Computed values

Calculations on chalcopyrite ZnSnSb2 with HSE06 hybrid DFT yield a calculated minimum direct energy gap of 0.49 eV. Measurements on it find a band gap of 0.4 eV.